First-principles data

In the lab, BaSrTi2O6 (alloy, Pm-3m) shows a band gap of 3.46 eV (film, optical absorption edge). When BaSrTi2O6 (I4mm) is calculated with r2SCANh, the computed band-gap energy is 3.07 eV.